crystal & symmetry & case & functional & remark & result & measured \\
\hline
tetragonal MgCd4S5 (magnesium cadmium sulfide) & #82 & neutral vacant Cd site & r²SCAN+rVV10 & - & change in net spin moment caused by a single vacancy 0.00 μ_B & - \\
orthorhombic intermetallic Mg8PdPt2 & #71 & - & DFT (r2SCAN) & - & D_calc 5.76 g/cm3; E_hull (compound itself excluded from the hull) 34 meV atom⁻¹; E_coh per atom 3.21 eV per atom; DOS at the Fermi level 0.30 per eV per atom & - \\
Sc8Ti9RhB36 & R-3m & (01-12) surface & DFT (r2SCAN) & - & surface energy γ 2.76 J/m2 & - \\
tetragonal CaPdF4 (calcium palladium fluoride) & #140 & - & PBE0 & - & net magnetization 0.00 μB per atom & - \\
orthorhombic Ba2WO5 (barium tungsten oxide) & #62 & - & G0W0 with spin-orbit coupling & - & calculated band gap E_g 4.68 eV & band gap = 3.9 eV (powder, UV-vis diffuse reflectance) \\
MgCoAs2O7 & P21/c & (110) surface & r²SCAN+U & - & adsorption energy of H2O at a cation site -1.11 eV; adsorption energy of NH3 at a cation site -1.23 eV; adsorption energy difference (H2O minus NH3) at a metal or metalloid cation site 0.12 eV & - \\
trigonal Rb3NaW2O8 (rubidium sodium tungsten oxide) & #164 & (01-11) slab & r²SCAN+rVV10 & about 1.7 eV more on a face of like energy & EA (semi-local DFT) -0.11 eV; semilocal IP 5.48 eV & - \\
pyrite-type MgSe2 & Pa-3 & - & DFT (r2SCAN) & - & D_calc 4.48 g/cm3; E_hull (compound itself excluded from the hull) -11 meV atom⁻¹; E_coh per atom 3.25 eV per atom & - \\
orthorhombic RuNbO4 (ruthenium niobium oxide) & #65 & - & DFT (r2SCAN) & the magnetic order is undecided & net magnetization 0.20 μB per atom & - \\
tetragonal CuHgSe2 (copper mercury selenide) & #122 & - & DFT (r2SCAN) & - & shear modulus 13 GPa; Young modulus 36 GPa & - \\
cubic intermetallic CrRh3 & #221 & - & DFT (r2SCAN) & - & cell volume per atom 13.6 Å³/atom & - \\
monoclinic GeSc2Te4 & #12 & neutral vacant Te site, Te-rich & DFT (r2SCAN) & - & defect formation energy 2.66 eV & - \\
monoclinic V2Mo2C3 (vanadium molybdenum carbide) & #12 & dilute Rh impurity & DFT (r2SCAN) & - & E_sol(Rh_Mo) 1.11 eV; Mo-site substitutional solution enthalpy of Rh at solute saturation 1.46 eV; relaxation volume of Rh on the Mo site -0.1 Å^3 & - \\
orthorhombic B6CLi & #38 & (1 2 0) slab & r²SCAN+rVV10 & - & surface energy γ 3.38 J/m2 & - \\
monoclinic O5Sc2Si & #15 & - & hybrid DFT (HSE06) & - & calculated band gap E_g 6.50 eV & - \\
La2Pt3Si & R-3m & (20-25) surface & DFT (r2SCAN) & - & work function φ 2.85 eV & - \\
tetragonal intermetallic Nb4NiGa & #124 & (2 1 1) slab & DFT (r2SCAN) & - & r²SCAN ΔE_ads(H) -1.094 eV & - \\
CeBi3S6 & P21/m & - & r²SCAN+rVV10 & the magnetic order is undecided & maximum local moment m_max 0.98 μ_B; spontaneous magnetization 0.00 T & - \\
monoclinic Sn3WO6 (tin tungsten oxide) & #15 & Cl in an interstitial position & r²SCAN+rVV10, against HSE06's band edges & - & position of the defect's donor level below E_CBM 1.24 eV; acceptor transition level relative to the valence band maximum 1.41 eV; trap depth of the deepest defect level, relative to the nearest band edge 1.24 eV & - \\
rhombohedral SrY7Mo8F48 (strontium yttrium molybdenum fluoride) & #148 & - & DFT (r2SCAN) & the magnetic order is undecided & maximum local moment m_max 1.72 μ_B; spontaneous magnetization 0.00 T; absolute value of the spin polarization at E_F 37 %; energetic preference for ferromagnetism over the lowest-lying alternative ordering -1 meV per magnetic atom & - \\
tetragonal BaO2 & - & (0 0 1) slab & DFT (r2SCAN) & - & adsorption energy of H2O at a cation site -0.44 eV; adsorption energy of NH3 at a cation site -0.38 eV; adsorption energy difference (H2O minus NH3) at a metal or metalloid cation site -0.06 eV & - \\
Mg3Se2S & Cc & - & a hybrid's calculation of manganese's light (HSE06 ΔSCF on r²SCAN+U's structure, scaled to measurement) & - & Mn²⁺ emission energy 2.235 eV & - \\
Zr2SnC MAX phase & P63/mmc & - & r²SCAN+rVV10 & - & net magnetization 0.00 μB per atom & - \\
thortveitite-type As2Mg2O7 & - & (1 1 0) slab & the study of adsorption in HSE06 (starting from r²SCAN's structures) & - & energy of adsorption of OH from the Heyd–Scuseria–Ernzerhof (HSE06) functional 2.31 eV & - \\
orthorhombic CaLaGe3 (calcium lanthanum germanide) & #63 & (1 7 0) slab & DFT (r2SCAN) & - & surface energy γ 0.63 J/m2 & - \\
ScIn3S6 & R3 & (11-20) surface & r²SCAN+rVV10 & about 0.6 eV less on a face of like energy; a learned potential puts a cut that couldn't be used 0.32 J/m² lower & EA (semi-local DFT) 5.08 eV; semilocal IP 6.97 eV & - \\
Zn16PtSi15O48 & P1 & - & DFT (r2SCAN) & - & net magnetization 0.00 μB per atom & - \\
Ca4CdO5 & I4/m & - & DFT (r2SCAN) & - & cell volume per atom 13.6 Å³/atom & - \\
orthorhombic Sc2TiO5 (scandium titanium oxide) & #36 & gap: HSE06, wavelength: 589, thickness: 500 & r²SCAN with independent particles and HSE06's gap, at long wavelengths & - & zero-frequency IPA refractive index n(0) 2.01; zero-frequency birefringence at the independent-particle level 0.044 & - \\
orthorhombic SrZrO3 (strontium zirconium oxide) & #62 & (0 0 1) slab & DFT (r2SCAN) & with the H2O and NH3 split & adsorption energy difference (H2O minus NH3) at a metal or metalloid cation site -0.83 eV & - \\
rhombohedral B2NiO6Zr & #148 & - & r²SCAN+U & - & lowest zone-centre optical mode frequency 171 cm-1 & - \\
monoclinic C2CaO6Sr & #11 & - & G₀W₀@r²SCAN (with r²SCAN's spin-orbit coupling added) & - & calculated minimum direct band gap (G0W0+SOC) 8.11 eV; calculated E_g,dir − E_g (G0W0+SOC) 0.03 eV & - \\